DFT results

Formula & Space group & Case & measured & Functional & Remark & Calculated band gap [eV] \\
\hline
C1 Si3 & R3m, rhombohedral & +2.4% biaxial strain in the (0001) plane & - & optB86b-vdW & - & 0.0 \\
Ga1 In3 N6 Sc2 & Cm, monoclinic & - & - & HSE06 & - & 2.2 \\
spinel cadmium aluminum selenide & - & - & CdAl2Se4 (I-4): band gap 3.07 eV (single crystal, 85 K, transmittance and reflectance) & revPBE & - & 1.3 \\
cubic aluminium fluoride & - & - & AlF3 (R-3c): band gap 11.0 eV (approximate value) & revPBE & - & 7.8 \\
zinc-blende CdS & F-43m & -1% uniaxial strain along [001] & unstrained CdS (cubic, F-43m): band gap 2.41 eV & HSE06@PBE & - & 2.0 \\
In1 O7 Sc1 Si2 & C2, monoclinic & +2% biaxial strain in the (010) plane, other dimensions held & - & PBEsol & - & 3.4 \\
MnFe2Pd3 & P4/mmm & +1.5% shear strain between [001] and [100] & - & LDA & - & 0.0 \\
Ba1 O6 Ru1 Sr1 Ti1 & P4mm, tetragonal & -2.25% biaxial strain in the (110) plane & - & PBE & - & 0.0 \\
M'-type yttrium tantalate & - & -1.5% biaxial strain in the (100) plane & YTaO4 (P2/c): optical gap 5.1 eV (at an unstated temperature, from absorption and luminescence, on a powder) & RPBE & - & 4.1 \\
Al1 O6 Y3 & Cm, monoclinic & - & - & HSE06@PBE & - & 5.5 \\
H2TeO4 (metatelluric acid) & P212121, orthorhombic & -1.5% biaxial strain in the (001) plane & - & SCAN & - & 2.2 \\
WMoO6 & Imma & at 4 GPa & - & HSE06@PBE & - & 1.8 \\
SiO2 (silicon dioxide) & Ima2, orthorhombic & at 16 GPa & SiO2 (phase not stated) at ambient pressure: band gap 9.0 eV (300 K) & HSE06@PBE & - & 7.6 \\
ordered Sc0.75In0.25N & Pm-3m, cubic & - & - & PBE & - & 0.5 \\
ordered Al1.5Ga0.5O3 & R3, rhombohedral & - & Al1.5Ga0.5O3 (alloy, R-3c): band gap 7.88 eV (film, XPS energy-loss onset) & HSE06@PBE & - & 7.0 \\
Al1 B2 In1 N4 & Pm, monoclinic & +1% biaxial strain in the (010) plane & - & HSE06@PBE & - & 1.9 \\
Cu1 Ni2 Sn1 & Ama2, orthorhombic & +1% biaxial strain in the (001) plane & - & LDA (VWN) & - & 0.0 \\
Sb2 Se2 Te1 & R-3m, rhombohedral & - & - & GW (G0W0 from PBEsol) & - & 0.3 \\
Al2 B1 In1 P4 & Pm, monoclinic & on the lattice of InBAl2As4 & - & PBE0 & - & 2.3 \\
S4 Sn1 Zr1 & - & sheet & - & HSE06 & - & 1.1 \\
Au1 Bi1 Se2 & P3m1, trigonal & - & - & HSE06 & - & 0.0 \\
colquiriite lithium calcium aluminum fluoride & - & - & optical gap 11.07 eV (VUV absorption edge at 112 nm) & PBEsol & - & 7.8 \\
C4 Ge2 Si5 Sn1 & Cm, monoclinic & +2.25% biaxial strain in the (010) plane & - & PBEsol & - & 0.0 \\
Ru11 Ta1 & R32, rhombohedral & - & - & r2SCAN+rVV10 & - & 0.0 \\
SnGe3SSe3 & Pm & at 4 GPa & - & HSE06 & - & 0.7 \\
Hf2 N3 Nb1 & I4/mmm, tetragonal & +2.4% uniaxial strain along [001], other dimensions held & - & PBEsol & - & 0.0 \\
Mg1 S1 Se1 Zn1 & P3m1, trigonal & +2.4% biaxial strain in the (0001) plane, other dimensions held & - & HSE06@PBE & - & 2.8 \\
BaSrHfZrO6 & Pmmm & +1.5% shear strain between [001] and [010] & - & PBEsol & doubtful: the cells may differ in a second way, such as a distortion that only some of them made, so their differences needn't come from the stated change & 3.3 \\
As1 Ba1 Fe2 P1 & I4mm, tetragonal & +3% biaxial strain in the (110) plane, other dimensions held & - & SCAN & - & 0.0 \\
WZ indium(III) phosphide & - & at 0.5 GPa & InP (P63mc): band gap 1.42 eV (nanostructure, 300 K, photoluminescence) & HSE06@PBE & - & 1.2 \\
SnSiC2 & P3m1 & P3m1 order with 38% unlike pairs & - & HSE06@PBE & - & 2.0 \\
O6 Sn3 Zr1 & P4/mmm, tetragonal & on the lattice of TiSn3O6 & - & PBE & - & 1.8 \\